Calculated properties

At the PBEsol+DMFT level, VReSe3Te (Pm) (-3% biaxial strain in the (001) plane, other dimensions held) shows a calculated VBM–CBM gap of 0.0 eV.

According to hybrid DFT (HSE06), B2 TiPd (Pm-3m) (at 7.5 GPa) has a volume per atom of 15 Å³/atom. In experiments on TiPd (Pm-3m) at ambient pressure, the volume is 16.08 Å³/atom (diffraction).